Calculated properties

| Compound | Space group | Theory | ΔH$_{f}$ [eV/atom] | experiment |
|---|---|---|---|---|
| As$_{2}$Se$_{3}$ | P2$_{1}$2$_{1}$2 | r²SCAN+D4 | -0.11 | As2Se3 (phase not stated): formation enthalpy -24.5 kcal/mol (298 K) |
| Na$_{3}$IrAu$_{2}$Sn$_{3}$ | P$\bar{6}$2m | DFT-r2SCAN | -0.36 | - |
| RbFe(CO$_{3}$)(SeO$_{3}$) | R3 | r²SCAN+U+rVV10 | -1.49 | - |
| Ca$_{8}$Mo$_{7}$O$_{28}$(BO$_{3}$) | P1 | r²SCAN+U | -2.64 | - |
| Ag$_{15}$AuHg$_{3}$In$_{5}$ | C2/m | DFT-r2SCAN | -0.03 | - |
| CsTiTaO$_{5}$ | Pnma | DFT-r2SCAN | -3.06 | - |
| Ag$_{2}$S | P2$_{1}$2$_{1}$2$_{1}$ | DFT-r2SCAN | -0.10 | Ag2S (P21/c): formation enthalpy -32 kJ/mol (298 K, thermochemical tables) |
| AgNb2Se4 | R-3m | r²SCAN+rVV10 | -0.81 | - |